DFT results

Compound  Symmetry  System  Functional  Remark  Highest phonon wavenumber at q = 0 (without LO–TO splitting) [1/cm]  expt.
Sn3SiO8  P-4m2  at 2.5 GPa  DFT-HSE06  without LO-TO splitting  876  -
Rh$_5$Ti  Cmmm, #65  -  DFT-HSE06  without LO-TO splitting  270  -
VMgI$_4$  R$\bar{3}$m, #166  -  DFT (LDA)  without LO-TO splitting  302  -
Hf$_2$SiN  P6$_3$/mmc, #194  -  DFT-PBEsol  without LO-TO splitting  541  -
AlIn$_2$Zr  I$\bar{4}$m2, #119  -  DFT-r2SCAN  without LO-TO splitting  217  -
In$_2$Lu$_2$S  R$\bar{3}$m, #166  in the Sc$_2$In$_2$S lattice  DFT-PBEsol  without LO-TO splitting  361  -
stannite ZnCu$_2$GeSe$_4$  I$\bar{4}$2m, #121  uniaxially strained by -1.2% along [100]  DFT-PBEsol  without LO-TO splitting  262  -
CV2  P-3m1  -1.2% uniaxial strain along [11-20]  HISS  without LO-TO splitting  732  -
ScYO$_4$  Cm, #8  under an applied pressure of 9 GPa  DFT-PBEsol  without LO-TO splitting  936  -
CdBe$_4$Te$_5$  I$\bar{4}$m2, #119  -  DFT-PBEsol  without LO-TO splitting  516  -
In3Ga2P4Sb  Cm  +0.75% shear strain between [100] and [010]  MACE-MPA-0 (machine-learned potential)  without LO-TO splitting  335  -
AuRb$_4$I$_3$  Cmmm, #65  under an applied pressure of 6 GPa  DFT-r2SCAN  without LO-TO splitting  152  -
high-pressure clinoenstatite (MgSiO$_3$)  -  -  DFT-r2SCAN  without LO-TO splitting  1073  MgSiO3 (R-3): highest zone-centre phonon = 802 cm⁻¹ (powder, 293 K, Raman spectroscopy)
AlNi$_4$Pt$_2$Ge$_5$  I4/mmm, #139  -  DFT-PBEsol  without LO-TO splitting  294  -
Pt5InP  P4/mmm  -  DFT (LDA)  without LO-TO splitting  364  -
Ti$_4$SiC$_2$As  P$\bar{6}$m2, #187  -  PET-OMat-S (machine-learned potential)  without LO-TO splitting  606  -
SiW  P4/nmm, #129  -  DFT-PBEsol  without LO-TO splitting  385  -
PtFe  P4/mmm, #123  in the TaPt lattice  MACE-MPA-0 (machine-learned potential)  without LO-TO splitting  102  -
ZnPb$_3$Se$_2$Te$_2$  Amm2, #38  -  DFT (LDA)  without LO-TO splitting  170  -
PdHfGeSi  Pmn2$_1$, #31  -  DFT-r2SCAN  without LO-TO splitting  362  -
PdY$_2$Ge  Amm2, #38  -  DFT-PBEsol  without LO-TO splitting  197  -
Sn$_3$PbS$_4$  Cmmm, #65  -  DFT-PBEsol  without LO-TO splitting  235  -
Heusler Co2MnGa  Fm-3m  -2% biaxial strain in the (111) plane  DFT-HSE06  doubtful; without LO-TO splitting  274  Co2MnGa (Fm-3m): highest zone-centre phonon = 260 cm⁻¹ (film, room-temperature infrared reflectance and transmittance)
HfZr$_2$Pb$_3$O$_9$  P3m1, #156  -  DFT-PBEsol  without LO-TO splitting  776  -
ZnCoHf  Cmcm, #63  uniaxially strained by -0.75% along [100]  DFT-PBEsol  without LO-TO splitting  274  -
CuAu-ordered InAgSe$_2$  -  -  DFT-PBEsol  without LO-TO splitting  204  InAgSe2 (I-42d): highest zone-centre phonon = 219 cm⁻¹ (single crystal, polarised far-infrared reflectivity at room temperature)
Mg3BN3  P63/mmc  -0.75% biaxial strain in the (0001) plane  PET-MAD-S 1.6 (machine-learned potential)  without LO-TO splitting  1797  -
Al$_2$Ga$_2$Sc$_3$N$_7$  R$\bar{3}$m, #166  in the Sc$_3$In$_2$Al$_2$N$_7$ lattice  DFT-r2SCAN  without LO-TO splitting  681  -
Be3Zn5S5Se3  P3m1  -  PET-OMat-S+D3(BJ) (machine-learned potential)  without LO-TO splitting  625  -
BiLaCa$_2$O$_6$  C2/m, #12  -  DFT-PBEsol  without LO-TO splitting  623  -
Cs2MgPbSe4  I-42m  -  PET-OMAD-S (machine-learned potential)  without LO-TO splitting  265  -
ordered Cs$_{0.5}$Li$_{0.5}$CuBr$_2$  I222, #23  uniaxially strained by +0.5% along [100]  DFT-PBEsol  without LO-TO splitting  312  -